## Ni₆PtPd₃ [Cm, No. 8], Cm configuration, 41% heteroatomic pairs
DFT-HSE06 results
density of states N(E) averaged over approximately E_F ± 0.4 eV: 0.281 states/eV per atom
spin polarization near E_F: -22.38 %
largest local spin magnetic moment μ_spin: 1.308 μ_B

## C₂H₈FN₄O₄P [Cc, No. 9]
r2SCAN+D3(BJ) results
V/N: 9.1 Å3/atom
expt.: volume 9.40 Å³/atom (120 K, diffraction)

## Al₃CuAs₂S₂ [P4̄m2, No. 115]
DFT-r2SCAN results
elastic tensor component C13: 62.54 GPa
elastic tensor component C33: 111.7 GPa
elastic tensor component C44: 50.17 GPa
Poisson's ratio (Voigt–Reuss–Hill average): 0.289
polycrystalline longitudinal elastic wave velocity v_l: 6.095 km/s
transverse elastic wave velocity in the polycrystal: 3.318 km/s

## NiPdCaSrAs₄ [P1, No. 1], -0.5% [100] uniaxial strain
DFT-r2SCAN results
unit cell dimension a: 6.262 angstrom
unit-cell parameter b: 6.313 angstrom
unit-cell edge length c: 8.563 angstrom
crystal density: 6.015 g cm⁻³
average nearest-neighbor distance: 2.611 angstrom
shortest Ca–neighbor distance in the first coordination shell: 3.123 angstrom

## Co5Al4Ge [P4/mmm]
PET-OMat-S (machine-learned potential) results
elastic tensor component C44: 107.0 GPa
Poisson's ratio (Voigt–Reuss–Hill average): 0.304
polycrystalline longitudinal elastic wave velocity v_l: 6.358 km/s
transverse elastic wave velocity in the polycrystal: 3.374 km/s
Debye characteristic temperature from elastic data: 493.9 K

## Li₂Au₂La [I4/mmm, No. 139]
DFT-r2SCAN results
B_0: 52 GPa

## WSeS [C2/m]
BEEF-vdW results
remark: doubtful: it includes the strain energy of another functional's geometry
total energy minus that of the C2/m configuration in which 65% of pairs are unlike: 11.64 meV atom⁻¹

## Zn₄SrBaO₆ [C2/m, No. 12]
DFT-HSE06 results
calculated E_g: 2.86 eV